r²SCAN run on Nb [Im-3m], (110) surface, d_slab = 7.0 Å finished: workfunction = 4.7 eV; vs measured: work function = 4.63 eV ((110) face)
r²SCAN run on PbSnSi3CGe4 [Cm], (010) surface, d_slab = 7.8 Å finished: workfunction = 4.3 eV
GGA-PBE run on CuZnS2 [P3m1], (11-20) surface, 5.5 Å film finished: workfunction = 5.9 eV
GGA-PBE run on fcc Ti, (001) surface, d_slab = 12.3 Å finished: workfunction = 4.0 eV; vs measured: Ti (P63/mmc): work function = 4.33 eV (approximate)
GGA-PBE run on VCsAs2Te7 [C2], (100) surface, d_slab = 15.9 Å finished: workfunction = 4.6 eV
RPBE run on NbMo [Pm-3m], (110) surface, 13.7 Å film finished: workfunction = 4.0 eV
GGA-PBEsol run on SiC2 [P-3m1], (11-20) surface, 5.8 Å film finished: workfunction = 4.8 eV
GGA-PBEsol run on Mn2LaSi2 [I4/mmm], (101) surface, d_slab = 7.4 Å finished: workfunction = 4.4 eV
PBE+D3(BJ) run on WTe2 [Pmn21], sheet, 2 layers finished: workfunction = 4.3 eV; vs measured: WTe2 (Pmn21): work function = 4.9 eV ((001) face, laser ARPES)
LDA run on AlPt [P4/mmm], (110) surface, d_slab = 18.1 Å finished: workfunction = 5.0 eV
GGA-PBE run on B20 NiSi, (001) surface, d_slab = 11.2 Å finished: workfunction = 4.6 eV; vs measured: NiSi (Pnma): work function = 4.82 eV
GGA-PBE run on ordered Hf0.5Zr0.5N [P-6m2], (11-20) surface, d_slab = 9.5 Å finished: workfunction = 3.8 eV
GGA-PBEsol run on Zr2CSe [R-3m], (11-20) surface, d_slab = 3.5 Å finished: workfunction = 3.4 eV
GGA-PBE run on NbTa5 [P2/m], (100) surface, d_slab = 8.5 Å finished: workfunction = 3.3 eV
BLYP run on Ti2SiGe [P2/m], (110) surface, 9.1 Å film finished: workfunction = 4.2 eV
GGA-PBE run on L12 SnPd3, (111) surface, d_slab = 7.0 Å finished: workfunction = 4.7 eV
GGA-PBE run on CrCuF4 [Cmmm], (100) surface, d_slab = 10.1 Å finished: workfunction = 5.5 eV
GGA-PBEsol run on PbBaSO6 [F-43m], (110) surface, d_slab = 8.8 Å (remark: doubtful: the cell's symmetry or starting geometry may have kept it from a lower structure) finished: workfunction = 5.4 eV
r²SCAN run on C49 TiSi2, (001) surface, d_slab = 8.8 Å finished: workfunction = 4.6 eV; vs measured: TiSi2 (Fddd): work function = 3.95 eV
GGA-PBEsol run on Ag2Li, (001)-oriented slab, thickness ≈ 14 Å, indexed as {0001} in the underlying hexagonal cell, Au substituted for the outermost Ag finished: workfunction = 4.1 eV
GGA-PBE run on TiGeSi [C2/c], (010) surface, d_slab = 12.5 Å finished: workfunction = 4.5 eV
GGA-PBEsol run on NiPdSi2 [Pmc2_1], (010) surface, d_slab = 17.8 Å finished: workfunction = 4.4 eV
GGA-PBE run on W [Im-3m], (110) surface, d_slab = 4.5 Å finished: workfunction = 4.5 eV; vs measured: work function = 5 eV (single crystal, (110) face, thermionic emission)
GGA-PBEsol run on WNbS2TeSe, atomically thin sheet finished: workfunction = 5.7 eV